r2SCAN+rVV10 run on orthorhombic C₂H₅Cl₃O (space group Pca2₁) finished: atomic volume = 14 Å3/atom [measured: volume = 14.84 Å³/atom (185 K, diffraction)]
r2SCAN+rVV10 run on orthorhombic UTlSeS₂ (space group Pmmn) finished: atomic volume = 26 Å3/atom
DFT (r2SCAN) run on tetragonal SnAu₂Mg₃ (space group P4/mmm) finished: atomic volume = 20 Å3/atom
DFT (r2SCAN) run on ScCoNiSi2 (space group I-4m2) finished: atomic volume = 14 Å3/atom
DFT (r2SCAN) run on Pd7BiAs2 (space group I4/mmm) finished: atomic volume = 17 Å3/atom
DFT (r2SCAN) run on monoclinic InPdPt₂ (space group P2₁/m) finished: atomic volume = 16 Å3/atom
r2SCAN+rVV10 run on monoclinic CePbNa₂Br₈ (space group P2/m) finished: atomic volume = 33 Å3/atom
r2SCAN+rVV10 run on monoclinic AlAg₃Se₃ (space group P2₁/c) finished: atomic volume = 23 Å3/atom
r2SCAN+rVV10 run on orthorhombic Rb₃Cl₂F (space group Immm) finished: atomic volume = 30 Å3/atom
DFT (r2SCAN) run on orthorhombic Zn₂La₂Ge₃ (space group Cmcm) finished: atomic volume = 22 Å3/atom
DFT (r2SCAN) run on monoclinic MgLi₄SeO₆ (space group C2) finished: atomic volume = 9 Å3/atom
DFT (r2SCAN) run on orthorhombic Rh₆Mn₅Sb (space group Immm) finished: atomic volume = 14 Å3/atom